YAlGa2N4 (space group I-4), -0.8% uniaxial strain along [001] by r²SCAN -> hole mass (harmonic mean over directions) 1.711 m_e, energy relative to the unstrained cell 0.207 meV/atom, uniaxial stress, positive in tension -0.601 GPa
LiTi3S6 (space group No. 164), (0001)-plane biaxial strain: +2% by PBE+D3(BJ) -> density of states within about 0.2 eV of the Fermi level 0.417 states/eV per atom, energy relative to the unstrained cell 7.423 meV/atom, mean in-plane stress, positive in tension 3.404 GPa
Y2ScInN4 (space group No. 160) by SCAN (remark: doubtful: it includes the strain energy of another functional's geometry) -> energy of formation -1.5 eV/atom
ordered Cd0.5Hg0.5Te (space group No. 160), ε_[0001] = +4.5%, uniaxial by GGA-PBEsol -> mean transverse strain -1.228 %
Pd2Ni2GeSi3 (space group No. 6) by PW91 -> density of states within about 0.2 eV of the Fermi level 0.320 states/eV per atom
fluorite-type PtSn2 (space group Fm-3m) by AM05 -> bulk modulus 107 GPa
BiO2 (space group P42/mnm), +2.4% uniaxial strain along [001] by PET-OMat-S (machine-learned potential) -> energy relative to the unstrained cell 4.208 meV/atom, uniaxial stress, positive in tension 3.517 GPa
CuAu-ordered Ga2SbAs (space group P-4m2), +1.6% biaxial strain in the (110) plane, other dimensions held by GGA-PBE (remark: without LO-TO splitting) -> top optical phonon 223 cm-1
RbKMnF4 (space group No. 107) by LDA -> hole mass (harmonic mean over directions) 1.248 m_e, largest spin moment on one atom 4.873 μB
CaLaSn2O6 (space group No. 155) by LDA -> density of states within about 0.2 eV of the Fermi level 0.111 states/eV per atom
PbZrO2Se (space group No. 123), at 2.5 gigapascals by MACE-MPA-0 (machine-learned potential) -> volume 19 Å³/atom
GaNbC2 (space group P63mc) by PET-OMat-S (machine-learned potential) -> shear modulus (Hill average) 51.09 GPa, Young's modulus (Hill average) 137.2 GPa, elastic constant C11 238.8 GPa, elastic constant C12 126.9 GPa, elastic constant C13 86.59 GPa, elastic constant C33 237.0 GPa
titanium orthosilicate (space group No. 186), (0001)-plane biaxial strain: +0.5% by GGA-PBEsol -> strain normal to the (0001) plane -0.587 %
ordered Cd0.875Zn0.125Se (space group No. 156), under +3.6% shear between [11-20] and [0001] by HSE06@PBE -> calculated band gap 1.4 eV
ordered Mg0.75Zn0.25O (space group No. 166), (10-10)-plane biaxial strain: -0.75% by optB88-vdW -> energy relative to the unstrained cell 1.094 meV/atom, mean in-plane stress, positive in tension -2.428 GPa
InGaS2, sheet, on the lattice of InGaSe2 by LDA -> calculated smallest direct gap 1.290 eV
2H-tungsten diselenide (space group No. 194), ε_[0001] = -3.6%, uniaxial by LDA -> energy relative to the unstrained cell 5.885 meV/atom, uniaxial stress, positive in tension -2.777 GPa
Li2AgAl (space group F-43m) by GGA-PBEsol -> density 4.052 g/cm³, mean distance to the nearest neighbour 2.705 Å, lattice constant a 6.247 Å, mean distance from the Al site to its 8 nearest neighbours 2.705 Å; vs measured: a = 6.35 Å
molybdenum phosphide (space group No. 109) by GGA-PBE -> density of states within about 0.2 eV of the Fermi level 0.617 states/eV per atom, mean Fermi velocity 3.913 10⁵ m/s
Rh2NiCu (space group No. 8), ε_[100] = +0.75%, uniaxial by LDA -> lattice constant a 9.467 Å, lattice constant b 2.620 Å, lattice constant c 4.382 Å, density 11.30 g/cm³, mean distance to the nearest neighbour 2.530 Å, shortest distance from Cu to its first shell of neighbours 2.532 Å
ordered MoS1.5Se0.5 (space group No. 156), ε_[11-20] = +1%, uniaxial by GFN1-xTB (tight binding) (remark: doubtful: it relaxed to a cell whose proportions differ from the given one's by over 8%) -> calculated smallest direct gap 0.900 eV
HfPtS2Se2 (space group No. 6), under +4.5% shear between [010] and [100] by r²SCAN+rVV10 -> energy relative to the unstrained cell 1.424 meV/atom, shear stress 0.454 GPa
Fe6TeSe5 (space group R3), at 2 GPa by GGA-PBE -> net moment 0.0 μB/atom
L10 NiFe, at 6 gigapascals by PET-OMat-S (machine-learned potential) -> volume 10 Å³/atom; vs measured: NiFe (P4/mmm) at ambient pressure: volume = 11.49 Å³/atom (diffraction)
ScTaB2 (space group No. 31), (010)-plane biaxial strain: +0.75% by GGA-PBEsol -> lattice constant a 3.159 Å, lattice constant b 6.406 Å, lattice constant c 4.738 Å, density 8.574 g/cm³, mean distance to the nearest neighbour 2.148 Å, shortest distance from Ta to its first shell of neighbours 2.382 Å
HfGe2SiO8 (space group No. 47) by r²SCAN -> volume 10 Å³/atom
HfRe2 (space group No. 194), (0001)-plane biaxial strain: -0.75% by SevenNet-l3i5 (machine-learned potential) -> energy relative to the unstrained cell 0.998 meV/atom, mean in-plane stress, positive in tension -1.294 GPa
Mn3Zn2In (space group No. 123) by revPBE -> density of states within about 0.2 eV of the Fermi level 0.705 states/eV per atom, spin polarisation near the Fermi level -44.63 %, largest spin moment on one atom 3.113 μB
Hg4Cr2As3I3 (space group No. 6), ferromagnetic order by SCAN -> calculated band gap 0.0 eV
AlW (space group No. 35) by GGA-PBEsol -> density 11.38 g/cm³, mean distance to the nearest neighbour 2.669 Å, lattice constant a 3.215 Å, lattice constant b 4.406 Å, lattice constant c 13.03 Å, mean distance from the Al site to its first shell of neighbours 2.866 Å
demicheleite-(Br) (BiSBr) (space group Pnma), +1.5% biaxial strain in the (100) plane by PBE+D3(BJ) -> mean electron mass 0.40 m_e
cubic lithium bismuthide, ε_[111] = -1.5%, uniaxial by GGA-PBEsol -> lowest optical phonon at the zone centre (negative if imaginary) 169.5 cm⁻¹